Simulation summary

- CsCl-type CoTi: PBE (remark: doubtful) spin polarisation near the Fermi level 35.71 %
- spinel CoFe2O4 (Fd-3m): r2SCAN spin polarisation near the Fermi level 3.67 %, largest atomic spin magnetic moment 4.025 μB
- lithium iron cobalt oxide (Li$_4$Fe$_3$CoO$_8$) (R$\bar{3}$m), under uniaxial strain of +1% in the [0001] direction, other dimensions fixed: PBEsol spin polarisation near the Fermi level 0.84 %, largest atomic spin magnetic moment 3.603 μB
- Heusler Co$_2$SnTi (Fm$\bar{3}$m): PBE (remark: doubtful: the average over energy may be far from the value at the Fermi level itself, and can even change the other way) spin polarisation near the Fermi level 78.23 %
- ThCr2Si2-type Co$_2$PrSi$_2$, +0.8% (001) biaxial strain: PBE (remark: doubtful) spin polarisation near the Fermi level 26.41 %
- AsCo$_4$Ge (P$\bar{6}$m2): PBE spin polarisation near the Fermi level -9.60 %, largest atomic spin magnetic moment 0.533 μB
- iron nickel nitride (Fe$_3$NiN) (Pm$\bar{3}$m), under uniaxial strain of -0.75% in the [110] direction: PBEsol spin polarisation near the Fermi level -42.41 %, largest atomic spin magnetic moment 2.276 μB, E$_{strain}$ 0.489 meV per atom, axial stress under uniaxial loading (tensile positive) -1.402 GPa
- gamma-Co$_2$O$_4$Si, +3% (001) biaxial strain: LDA spin polarisation near the Fermi level -99.68 %, largest atomic spin magnetic moment 2.602 μB; vs observed: unstrained Co2O4Si (olivine, Pnma): ordered moment 3.3 μB (for Co, neutron diffraction)
- tin rhenium telluride (SnReTe$_4$) (P$\bar{6}$m2), under 3 GPa: PBE spin polarisation near the Fermi level 6.90 %, largest atomic spin magnetic moment 0.351 μB
- FeH$_4$O$_4$Pt (P2/m), in the H$_4$FeNiO$_4$ lattice: rVV10 spin polarisation near the Fermi level -24.96 %, largest atomic spin magnetic moment 3.365 μB
- intermetallic IrCo$_3$ (Pm$\bar{3}$m): PBEsol (remark: doubtful) spin polarisation near the Fermi level -7.48 %, largest atomic spin magnetic moment 1.233 μB
- intermetallic MnAuAl$_4$ (I422): SCAN (remark: doubtful) spin polarisation near the Fermi level 12.39 %
- Bi2RuFeO6 (R3), -1.5% biaxial strain in the (0001) plane: PBEsol (remark: doubtful) spin polarisation near the Fermi level 25.86 %
- Ba$_2$S$_6$SiV (P$\bar{3}$m1), in the Ba$_2$TiVS$_6$ lattice: PBE (remark: doubtful) spin polarisation near the Fermi level 97.71 %, largest atomic spin magnetic moment 1.062 μB
- intermetallic SrCaCr$_2$Bi$_4$ (P4mm): rSCAN (remark: not the ground state) spin polarisation near the Fermi level 69.38 %, largest atomic spin magnetic moment 3.897 μB
- CuGe$_2$O$_6$Zn (R3): PBE+U spin polarisation near the Fermi level -99.97 %
- KCuVN2 (P-4m2), -0.5% biaxial strain in the (001) plane: PBEsol (remark: doubtful) spin polarisation near the Fermi level 24.46 %, largest atomic spin magnetic moment 0.738 μB
- SbSmTe (P4/nmm), in the LaSbTe lattice: PBE spin polarisation near the Fermi level 79.14 %, largest atomic spin magnetic moment 5.343 μB
- Gd2Au2GaSb (P-6m2): r2SCAN (remark: doubtful) spin polarisation near the Fermi level 18.90 %
- HfMoTi2O8 (P2): PBE (remark: doubtful: the average over energy may be far from the value at the Fermi level itself, and can even change the other way) spin polarisation near the Fermi level 69.11 %
- spinel Fe$_2$MgO$_4$: PBE (remark: not the ground state) spin polarisation near the Fermi level 3.84 %
- barium ruthenium niobium oxide (Ba$_2$RuNbO$_6$) (P4/mmm): PBEsol (remark: doubtful) spin polarisation near the Fermi level -24.88 %
- manganese platinum antimonide (MnPtSb) (P4$_2$/mmc): PBEsol spin polarisation near the Fermi level -20.86 %, largest atomic spin magnetic moment 3.942 μB, energy difference ΔE with respect to the F$\bar{4}$3m ordered configuration 177.9 meV per atom; vs observed: MnPtSb (F-43m): ordered moment 4.02 μB (for Mn, XMCD sum rules)
- barium zirconium vanadium oxide (Ba$_2$Zr$_2$V$_3$O$_{12}$) (R$\bar{3}$): PBEsol (remark: doubtful: the average over energy may be far from the value at the Fermi level itself, and can even change the other way) spin polarisation near the Fermi level 94.68 %